Simulation summary

MACE-MPA-0 (machine-learned potential) gives Sr2ZrRuO6 [Fm-3m] (remark: without LO-TO splitting) a highest-frequency Γ mode without LO–TO splitting of 764 1/cm.
optB88-vdW predicts that Ga₂InBP₄ [R3m, no. 160] has a formation energy of -0.14 eV atom⁻¹.
MS2 predicts that GaRuMn₂ [P4/mmm, no. 123] (remark: not the ground state) has a N(E) within ~0.2 eV of E_F of 0.708 states/eV per atom, a ⟨v_F⟩ of 3.534 10⁵ m/s, a spin polarization P close to the Fermi level of 14.51 % and a max. atomic spin moment m_s of 2.304 Bohr magnetons.
HSE06 gives HfBa₂OS₃ [Immm, no. 71] ((001) in-plane biaxial strain of +1%, no out-of-plane cell relaxation) a calculated E_g (direct) of 2.664 eV, an E_strain of 2.878 meV per atom and an average of the two in-plane principal stresses (tension taken as positive) of 2.059 GPa.
r2SCAN predicts that Zn₄NiZr₅ [P4/mmm, no. 123] (+0.8% (001) biaxial strain) has an E_strain of 0.651 meV per atom and an average of the two in-plane principal stresses (tension taken as positive) of 0.868 GPa.
PBEsol predicts that Ni₉ScY₂ [R3̄m, no. 166] has a calculated E_g of 0.00 eV.
optB88-vdW gives MnNb₅ [Cmmm, no. 65] a N(E) within ~0.2 eV of E_F of 0.981 states/eV per atom.
r2SCAN predicts that Sc3Ag3VS8 [R-3m] (on the lattice of Sc3Ag3VSe8) has a N(E) within ~0.4 eV of E_F of 0.376 states/eV per atom, a spin polarization P close to the Fermi level of 50.40 % and a max. atomic spin moment m_s of 1.309 Bohr magnetons.
HSE06+D3 predicts that C₇H₇ClN₂S [P1̄, no. 2] (P = 2 GPa) has a calculated E_g of 4.36 eV.
r2SCAN predicts that NbCo2Si [Fm-3m] has a unit-cell parameter a of 5.854 angstrom, a crystallographic density D_x of 7.907 g cm⁻³ and a mean nearest-neighbour distance of 2.535 angstrom.
LDA predicts that BaPtCdGa2 [I-4m2] has a calculated E_g of 0.00 eV.
N12 gives MoZnCl₆ [R3̄, no. 148] a N(E) within ~0.2 eV of E_F of 0.597 states/eV per atom, a spin polarization P close to the Fermi level of 100 % and a max. atomic spin moment m_s of 1.611 Bohr magnetons.
HSE06 predicts that AuPd₂W [R3̄m, no. 166] has a volume of 15.7 Å3/atom.
SCAN gives Y₂C electride ((101̄0) in-plane biaxial strain of +1.5%, no out-of-plane cell relaxation) a N(E) within ~0.2 eV of E_F of 0.787 states/eV per atom and a ⟨v_F⟩ of 2.237 10⁵ m/s.
LDA predicts that VRh [P4/mmm] (+3.38% shear strain between [110] and [001]) has a N(E) within ~0.2 eV of E_F of 1.061 states/eV per atom, a ⟨v_F⟩ of 4.520 10⁵ m/s, an E_strain of 6.558 meV per atom and a τ_shear of 4.795 GPa.
r2SCAN gives Al₆BAs₇ [R3m, no. 160] (same cell size and shape as Al₆BP₇) a mean nearest-neighbour distance of 2.290 angstrom and an average distance from the As site to its first coordination shell of 2.322 angstrom.
HSE12s+SOC gives Al₅Ni₄ [P1̄, no. 2] a N(E) within ~0.2 eV of E_F of 0.235 states/eV per atom.
HSE06 predicts that Sc₄Po₃Te [Pm3̄m, no. 221] has a N(E) within ~0.2 eV of E_F of 0.821 states/eV per atom, a Hill shear modulus of 19.61 GPa, an isotropic Young's modulus in the Voigt–Reuss–Hill (VRH) scheme of 53.28 GPa, a C11 of 152.7 GPa, a C12 of 17.86 GPa and a C44 of 5.62 GPa.
PBEsol predicts that CuLaSb₂O₇Cl [P4/mmm, no. 123] (remark: doubtful: the average over energy may be far from the value at the Fermi level itself, and can even change the other way) has a N(E) within ~0.4 eV of E_F of 0.514 states/eV per atom.
PET-OMat-S (machine-learned potential) gives In₄NiPd [P4/mmm, no. 123] a compression modulus of 73 GPa.
vdW-DF-C09 predicts that PtWSe₂Te₂ [P3̄m1, no. 164] has a Poisson's ratio from the Hill-averaged bulk and shear moduli of 0.259.
PET-OMat-S (machine-learned potential) gives Ga₅InFe₂Sc₈ [I4/mmm, no. 139] a volume of 18.5 Å3/atom.
PBEsol predicts that CsBrF₂ [R3̄m, no. 166] (remark: doubtful) has a m_h* (harmonic average over directions) of 3.256 mₑ.
PBE0-1/3 gives Al₅In₂As₄P₃ [R3m, no. 160] a calculated E_g of 2.62 eV.
rVV10 predicts that CO₂ phase III (P = 2 GPa) (remark: without LO-TO splitting) has a highest-frequency Γ mode without LO–TO splitting of 2304 1/cm. Experimentally, CO2 (alpha-CO2 (cubic), Pa-3) has a highest zone-centre phonon of 2344 cm⁻¹ (film, 65 K, infrared transmission spectroscopy).
HSE06 gives Hg₄MgS₃Te₂ [R3m, no. 160] a calculated E_g of 0.00 eV.
PBEsol predicts that GaNiPdHf [F4̄3m, no. 216] has a formation energy of -0.64 eV atom⁻¹.
HSE06 gives In₅Au₃Ag₃Co [P3m1, no. 156] a net magnetic moment μ of 0.22 μB/atom.
r2SCAN predicts that CuCo₂La₄ [R3̄m, no. 166] has a N(E) within ~0.2 eV of E_F of 0.682 states/eV per atom.
rVV10 gives Mo₂SnS₄Te₂ [Cm, no. 8] a formation energy of -0.46 eV atom⁻¹.
r²SCANh predicts that double perovskite UMgBa₂O₆ (+1% (111) biaxial strain) has a calculated E_g of 3.29 eV.
HSE06 predicts that Ag₃GeS₄ [Pmn2₁, no. 31] (remark: doubtful: it includes the strain energy of another functional's geometry) has a formation energy of -0.18 eV atom⁻¹.